First-principles data

Within GGA-PBEsol, KAuSe in Cmcm, #63 is found to have a volume of 29.2 Å³/atom. When KAuSe (Cmcm) is measured, the volume is 29.27 Å³/atom (diffraction).

The (101̄0) face of ScRuSi in P6̄2m, #189 (thickness t = 5.9 Å) was studied in r²SCAN+SOC (remark: doubtful: it includes the strain energy of another functional's geometry), where its surface energy σ equals 2.34 J/m2.

Within PET-MAD-S 1.6 (machine-learned potential), ordered Ba₀.₅Sr₁.₅SH₂ in Cm, #8 is found to have a G_Hill of 32.63 GPa, a modulus of elasticity (Hill average) of 78.15 GPa, a highest Γ-point phonon frequency of the simulation cell of 916.2 cm-1, a mixing enthalpy with respect to P3̄m1 Ba₂SH₂ and P3̄m1 Sr₂SH₂ of 10.63 meV per atom, a Poisson's ratio ν_H in the Hill approximation of 0.198 and a longitudinal acoustic velocity (polycrystalline average) of 4.964 km s⁻¹.

A neutral Ta-on-Ir antisite (next to 12 Ir) in TaIr7 in Fm-3m (32-atom cell) was studied in r²SCAN+SOC, where its near-Fermi-level density of states (DOS, window half-width ≈ 0.4 eV) equals 0.709 states/eV per atom.

Sn substituting for S in 2H-TaS2 in P63/mmc (1 in 16) was studied in revTPSS (remark: doubtful: the average over energy may be far from the value at the Fermi level itself, and can even change the other way), where its near-Fermi-level density of states (DOS, window half-width ≈ 0.4 eV) equals 0.484 states/eV per atom.

The (1 0 0) face of YbCuAs₂ in P4/nmm, #129 (thickness t = 5.8 Å) was studied in HSE, where its near-Fermi-level density of states (DOS, window half-width ≈ 0.2 eV) equals 0.673 states/eV per atom.

Within r²SCAN, Y₂Sc₄Sn₃O₂ in I4/mmm, #139 is found to have a unit-cell edge length a of 4.381 Å and a cell length c of 24.21 Å.

A neutral Se vacancy in Ba2Cu2SSe2 in C2/m (28-atom cell, from the pure elements) was studied in PBEsol+D3(BJ) (remark: doubtful: it includes the strain energy of another functional's geometry), where its E_form equals 4.09 eV.